First-principles data

Calculations on Fe3Sn (space group Fm-3m) with DFT (PBEsol) yield a formation energy of 0.04 eV per atom.

With DFT (PBE), we obtain for Mg6ZnO7 (space group R-3m) (uniaxially strained by -1.6% along [0001]) a lattice constant a of 3.022 Å, a lattice constant c of 50.80 Å, a density of 4.007 g/cm³, a mean distance to the nearest neighbour of 2.118 Å, a shortest distance from Mg to its first shell of neighbours of 2.104 Å and a longest distance from Mg to its first shell of neighbours of 2.122 Å.

Calculations on Ta6SnGe (space group Pm-3) (+1.5% biaxial strain in the (001) plane) with PET-OMat-S (machine-learned potential) yield a volume of 18.4 Å³ per atom.

Calculations on AgCrOF3 (space group P21) with PBE+U yield a volume of 13.2 Å³ per atom.

With DFT-LDA, we obtain for a sheet of TaReS4 a calculated band gap of 1.41 eV.

With DFT (PBEsol), we obtain for Sc2GeSi (space group Amm2) (+1% isotropic strain within the (001) plane) a longest distance from Sc to its first shell of neighbours of 2.986 Å and a strain normal to the (001) plane of -0.296 %.

With DFT (PBE), we obtain for CoNi3Si4 (space group Pm) a mean distance from the Co site to its 10 nearest neighbours of 2.471 Å.

With WC, we obtain for Na2Si2O5 (space group Ccc2) an electron effective mass of 0.50 electron masses.

Calculations on CsPbCl2Br perovskite (space group P4/mmm) with revPBE+D3(BJ) yield an electron effective mass of 0.25 electron masses.

With PW91, we obtain for corundum-type In2O3 (space group R-3c) (+3.6% biaxial strain in the (0001) plane) (remark: doubtful) a hole mass (harmonic mean over directions) of 2.567 m_e.

With PBE+U, we obtain for Rb2AgFeF6 (space group I4/mmm) a volume of 17.1 Å³ per atom.

With SCAN, we obtain for NiCl2 (space group P-3m1) (at 3 GPa) a magnetic moment of 0.67 μB per atom.

With SevenNet-0 (machine-learned potential), we obtain for GeZr2O6 (space group I4/mmm) (remark: without LO-TO splitting) a highest zone-center phonon of 629 cm⁻¹.

Calculations on RuNbN2 (space group P3m1) (at a pressure of 10 GPa) with r2SCAN meta-GGA yield a lattice constant a of 3.529 Å, a lattice constant c of 12.82 Å, a density of 7.995 g/cm³, a mean distance to the nearest neighbour of 2.059 Å and a mean distance from the Ru site to its 5 nearest neighbours of 2.079 Å.

Calculations on Bi2CTe (space group Cm) with SevenNet-l3i5 (machine-learned potential) yield a bulk modulus of 49 GPa.

With MACE-MPA-0 (machine-learned potential), we obtain for Sc2TaNbO8 (space group Immm) a volume of 12.2 Å³ per atom.

Calculations on CaPbHf2O6 (space group P4/mmm) with DFT (PBE) (remark: doubtful: it includes the strain energy of another functional's geometry) yield a formation energy of -2.87 eV per atom.

Calculations on Sn2GeTe3 (space group P-3m1) (+1% biaxial strain in the (0001) plane) with DFT (PBEsol) (remark: doubtful) yield an energy relative to the unstrained cell of 0.663 meV/atom.

Calculations on WMoO6 (space group Pmma) (ordered Pmma structure with 67% unlike-atom pairs) with DFT (PBEsol) yield a volume of 13.9 Å³ per atom.

With DFT (PBE), we obtain for SnSi4C5 (space group P3m1) (+1.5% isotropic strain within the (11-20) plane) an energy relative to the unstrained cell of 7.451 meV/atom and a mean in-plane stress, positive in tension of 6.728 GPa.

Calculations on Au2AgSn (space group P-6m2) (-0.8% isotropic strain within the (0001) plane) with r2SCAN meta-GGA yield a volume of 21.7 Å³ per atom.

Calculations on B2 InY (space group Pm-3m) (on the lattice of MgY) with r2SCAN meta-GGA yield a mean distance to the nearest neighbour of 3.301 Å and a mean distance from the In site to its 8 nearest neighbours of 3.301 Å.

With PET-OMAD-S+D3(BJ) (machine-learned potential), we obtain for HgZnS2 (space group P3m1) (-1% isotropic strain within the (10-10) plane) a volume of 21.2 Å³ per atom.

With DFT (PBE), we obtain for MnNiAs2 (space group P-3m1) (-2.4% isotropic strain within the (0001) plane) (remark: not the ground state; doubtful) an energy relative to the unstrained cell of 7.364 meV/atom.

With MACE-MPA-0 (machine-learned potential), we obtain for TiTaSiGe (space group Pmmm) (+2% isotropic strain within the (001) plane) an energy relative to the unstrained cell of 5.897 meV/atom and a mean in-plane stress, positive in tension of 2.932 GPa.

With PBE+U, we obtain for Ca2VOF6 (space group Cc) a volume of 14.4 Å³ per atom.

With DFT (PBE), we obtain for GaTa (space group Cmmm) (remark: without LO-TO splitting) a highest zone-center phonon of 227 cm⁻¹.

Calculations on orthorhombic-I HfO2 (space group Pbca) with HSE06@PBE yield a calculated smallest direct gap of 5.856 eV. As measured, HfO2 (monoclinic, P21/c) has a smallest direct gap of 5.61 eV (powder, 300 K, diffuse reflectance).

Calculations on SiWO5 (space group I4mm) (at a pressure of 9 GPa) with DFT (PBE) yield a volume of 14.2 Å³ per atom.

With DFT-LDA, we obtain for orthorhombic perovskite CaTiO3 (+2% equibiaxial strain in (001), other strain components zero) a calculated band gap of 2.17 eV. In experiments on unstrained CaTiO3 (Pnma), the band gap is 3.2 eV (powder, 295 K, UV-vis absorption).

Calculations on Na2WO4 (space group Cmcm) with PET-OMat-S (machine-learned potential) yield a lowest optical phonon at the zone centre (negative if imaginary) of 25.59 cm⁻¹.

With DFT-LDA, we obtain for TiSnS4 (space group P-3m1) (-0.8% isotropic strain within the (0001) plane) a volume of 19.3 Å³ per atom.